First-principles data

Formula & Space group & Method & Volume [Å³/atom] & measured \\
\hline
NiPtLu$_{2}$Sb$_{2}$ & R3m, rhombohedral & DFT (PBEsol) & 21.0 & - \\
body-centered cubic Li & - & PET-OMAD-S (machine-learned potential) & 20.2 & volume = 21.61 Å³/atom (293 K, diffraction) \\
NbAlBa$_{2}$O$_{6}$ & Pmm2, orthorhombic & DFT (PBE) & 13.1 & - \\
CoCdF$_{4}$ & Cmmm, orthorhombic & DFT (PBEsol) & 13.3 & - \\
AuSn2 & Pbca & DFT (PBEsol) & 24.0 & volume = 23.72 Å³/atom (diffraction) \\
Ce$_{7}$La & Fm$\bar{3}$m, cubic & PET-OMat-S (machine-learned potential) & 27.3 & - \\
α-ZrSi & Pnma, orthorhombic & r2SCAN meta-GGA & 17.7 & volume = 17.41 Å³/atom (diffraction) \\
SiGe & Amm2, orthorhombic & DFT (PBE) & 22.0 & - \\
Y2Sc2AlPN4 & Imm2 & PET-OMat-S (machine-learned potential) & 14.8 & - \\
TiHfH$_{2}$ & Pm, monoclinic & vdW-DF-cx & 11.1 & - \\
In$_{2}$PAs & P3m1, trigonal & PET-OMat-S (machine-learned potential) & 28.0 & - \\
anatase TiO$_{2}$ & I4$_{1}$/amd, tetragonal & DFT-LDA & 11.1 & volume = 11.37 Å³/atom (298 K, diffraction) \\
monoclinic TaLaO$_{4}$ & - & DFT (PBEsol) & 13.4 & volume = 13.63 Å³/atom (diffraction) \\
Sn$_{2}$SeTe & R$\bar{3}$m, rhombohedral & SevenNet-0 (machine-learned potential) & 30.2 & - \\
CoCu & P-6m2 & DFT (PBEsol) & 10.9 & - \\
Pt$_{2}$Zr$_{2}$Si$_{3}$Ge & Pm, monoclinic & DFT (PBE) & 16.6 & - \\
Zn$_{2}$Mg$_{2}$S$_{3}$Se & Pmm2, orthorhombic & r2SCAN meta-GGA & 21.8 & - \\
InAu$_{2}$Ag$_{2}$Y & Imm2, orthorhombic & DFT-LDA & 19.0 & - \\
Sn$_{2}$SiGe$_{3}$ & Imm2, orthorhombic & PET-OMAD-S (machine-learned potential) & 26.0 & - \\
ZrHf$_{2}$S$_{6}$ & C2/m, monoclinic & PBE+D3(BJ) & 21.7 & - \\
AgAuCu2In8 & P422 & r2SCAN meta-GGA & 21.0 & - \\
hcp Cu & P63/mmc & PBE+D3(BJ) & 11.3 & Cu (Fm-3m): volume = 11.81 Å³/atom (diffraction) \\
AlNi & R$\bar{3}$m, rhombohedral & EAM (force field) & 12.2 & AlNi (Pm-3m): volume = 11.96 Å³/atom (diffraction) \\
InGaN$_{2}$ & P3m1, trigonal & WC & 13.7 & - \\